First-principles data

Within PET-OMat-S (machine-learned potential), Lu₅BiSe₄ [Immm] (fixed Sc₅BiSe₄ cell) is found to have a Hill-averaged shear modulus GH of 35.03 GPa, an E_Hill of 94.69 GPa, a νH of 0.352, a longitudinal wave speed cL in a polycrystal of 3.805 km/s, a polycrystalline shear wave velocity of 1.820 km/s and an elastic Debye temperature θD of 217.5 K.

Within PET-OMat-S (machine-learned potential), Sc₂Y₂GaN₅ [R-3m] is found to have a Hill-averaged shear modulus GH of 75.92 GPa, an E_Hill of 198.6 GPa, a stiffness matrix element C11 of 313.1 GPa, a stiffness matrix element C12 of 126.9 GPa, a stiffness matrix element C13 of 81.11 GPa and a stiffness matrix element C33 of 347.6 GPa.

GdCuO2 [R-3m] was studied in SevenNet-l3i5 (machine-learned potential), where its Hill-averaged shear modulus GH equals 29.59 GPa, its E_Hill equals 81.53 GPa, its stiffness matrix element C11 equals 153.0 GPa, its stiffness matrix element C12 equals 62.19 GPa, its stiffness matrix element C13 equals 87.57 GPa and its stiffness matrix element C33 equals 268.8 GPa.

Within DFT (PBEsol), NiAs-type barium monoxide [P6₃/mmc] is found to have a Hill-averaged shear modulus GH of 30.69 GPa, an E_Hill of 81.22 GPa, a stiffness matrix element C11 of 116.2 GPa, a stiffness matrix element C12 of 66.80 GPa and a stiffness matrix element C13 of 38.42 GPa. When BaO (Fm-3m) is measured, the shear modulus is 35.4 GPa.